Ga4BSbAs4 (Imm2) | r2SCAN0 | theoretical bandgap: 1.40 eV
tetragonal Ca2FeO3Br (P4/nmm) | rVV10 (remark: not the ground state) | bulk elastic modulus: 51 GPa
monoclinic CuAl2S3I (Cm) | PET-OMat-S (machine-learned potential) | formation energy from the elements: -0.83 eV per atom
Mg4CdZnS6 (P2/m) | SevenNet-l3i5 (machine-learned potential) | bulk elastic modulus: 73 GPa
monoclinic PtCu (C2), -1.2% biaxial strain in the (100) plane | DFT (r2SCAN) | cell parameter a: 9.410 Å | cell parameter along the b axis: 5.320 Å | lattice constant c: 4.546 Å | volumetric mass density: 15.97 g cm⁻³ | ⟨dNN⟩: 2.602 Å | shortest Cu–neighbor distance in the first coordination shell: 2.590 Å; vs experimental value: unstrained PtCu (hongshiite, R-3m): density 15.63 g/cm³
hexagonal HgScAu (P63/mmc) | DFT-PBEsol | bulk elastic modulus: 107 GPa
orthorhombic AgSbS2 (Pnma), +1% biaxial strain in the (010) plane, other dimensions held | hybrid DFT (HSE06) | theoretical bandgap: 1.92 eV; vs experimental value: unstrained AgSbS2 (phase not stated): band gap 1.72 eV
tetragonal CuAlOSe (P4/nmm), at 1 GPa | hybrid DFT (HSE06) | theoretical bandgap: 0.00 eV
SrRhHgGa2 (P4/mmm), on the lattice of SrCoHgGa2 | PBEsol+DMFT | maximum long-time d-shell magnetic moment in the paramagnetic phase: 0.041 μB | maximum equal-time d-shell moment: 1.090 μB | mass enhancement m*/m: 1.021
monoclinic HfVS3Se (Pm) | BEEF-vdW | electronic density of states near the Fermi level (within about 0.2 eV): 0.458 states/eV per atom | spin polarisation in the vicinity of the Fermi level: 86.86 % | largest local spin magnetic moment μ_spin: 1.155 μB
orthorhombic YTiNO2 (I212121) | DFT-PBEsol | effective mass of electrons: 0.75 m_0
lithium niobite (LiNbO2), -3.6% uniaxial strain along [11-20] | hybrid DFT (HSE06) | mean strain normal to the load axis: 0.750 %
Mg4CdSnS6 (P2/m) | DFT-PBEsol | atomic volume: 18.9 Å³ per atom
HfZr2Mg3 (I4/mmm), -3% biaxial strain in the (110) plane | rMS-RPBEl | electronic density of states near the Fermi level (within about 0.4 eV): 0.720 states/eV per atom
hexagonal Pt2PbSi2 (P63/mmc) | r2SCAN+SOC | atomic volume: 18.5 Å³ per atom
orthorhombic ordered Cd0.25Mg0.75S (Pmm2) | hybrid DFT (HSE06) | theoretical bandgap: 3.63 eV
tetragonal ordered In0.25Ga0.75P (P-4m2) | DFT (r2SCAN) | volumetric mass density: 4.318 g cm⁻³ | ⟨dNN⟩: 2.391 Å | cell parameter a: 3.926 Å | lattice constant c: 11.17 Å | average distance from the Ga site to its 4 nearest neighbors: 2.375 Å
Nb5Ge3 (I4/mcm), +0.5% biaxial strain in the (100) plane | HSE12s | electronic density of states near the Fermi level (within about 0.4 eV): 0.359 states/eV per atom
monoclinic In3Ga4PAs6 (Cm) | hybrid DFT (HSE06) | theoretical Eg^dir: 0.924 eV
monoclinic CsUO3Br (P21/m) | DFT (r2SCAN) (remark: without LO-TO splitting) | highest optical phonon frequency at Γ: 840 cm^-1
massicot (PbO), +0.8% uniaxial strain along [001] | PET-OMAD-S+D3(BJ) (machine-learned potential) | atomic volume: 17.7 Å³ per atom; vs experimental value: unstrained PbO (Pbcm): volume 19.08 Å³/atom (diffraction)
hexagonal ScCuPb (P-62m), +0.8% biaxial strain in the (10-10) plane | DFT (r2SCAN) | atomic volume: 20.1 Å³ per atom
Sc4NbP5 (Immm) | r2SCAN-L | electronic density of states near the Fermi level (within about 0.2 eV): 0.273 states/eV per atom
Sb2S3, two-dimensional crystal, +1.6% uniaxial strain along a shortest lattice vector | TPSS | electron affinity: 4.20 eV